Computed values

Sr3SiO (Pnma), +2.25% shear strain between [010] and [001]; PBEsol0; calculated direct band gap 1.337 eV [experiment: unstrained Sr3SiO (Pnma): band gap 0.84 eV (powder, diffuse reflectance)]
In2ZrTiF10 (C2/m); LDA+U; calculated direct band gap 2.198 eV
YTlB₂O₆ (R3̄); optB86b-vdW; calculated direct band gap 3.101 eV
ordered Ge₀.₁₂₅Si₀.₈₇₅ (Cm), -0.8% isotropic strain within the (010) plane; GFN1-xTB (tight binding); calculated direct band gap 0.720 eV
LiHfIrGe (F-43m); HSE; calculated direct band gap 2.430 eV; direction-averaged hole mass m_h (harmonic mean) 0.579 m0; G_VRH 84.79 GPa; polycrystalline Young's modulus (Hill) 218.0 GPa; c11 237.7 GPa; c12 134.9 GPa
La2Y3LuO9 (P3m1); HSEsol; calculated direct band gap 5.425 eV
YAgSn₂S₄ (P2/m); HSE; calculated direct band gap 1.347 eV
Sb3P5O14 (P-1); HSE; calculated direct band gap 3.913 eV
Na₄MgSi₂Se₆ (C2), -1% [100] uniaxial strain; LAK; calculated direct band gap 3.606 eV [experiment: unstrained Na4MgSi2Se6 (C2): band gap 2.85 eV (UV-vis-NIR diffuse reflectance)]
Cd₂Hf₇O₁₆ (R3̄); SOGGA; calculated direct band gap 2.647 eV
C₃₀H₁₂O₄ (P1̄), at 2 gigapascals; rVV10; calculated direct band gap 1.284 eV [experiment: C30H12O4 (P-1): optical gap 2.2 eV (film, UV-vis absorption onset)]
C₁₀H₁₆N₂O₂ (P1̄); HISS; calculated direct band gap 4.587 eV
ordered Sn₀.₁₂₅Si₀.₈₇₅ (P4̄m2); GW (G0W0@PBE); calculated direct band gap 0.824 eV
Sc₃GaSe₃S₃ (R3), using the Sc₃InSe₃S₃ cell parameters; HSE; calculated direct band gap 2.226 eV
ordered Zn₁.₅Cd₀.₅GaNO₂ (P1), uniaxial [100] strain of +1.5%, laterally clamped; HSE; calculated direct band gap 2.119 eV
ordered Mg₀.₆Hg₀.₄S₀.₂Te₀.₈ (R3m), +3% [11̄00] uniaxial strain; WC; calculated direct band gap 0.413 eV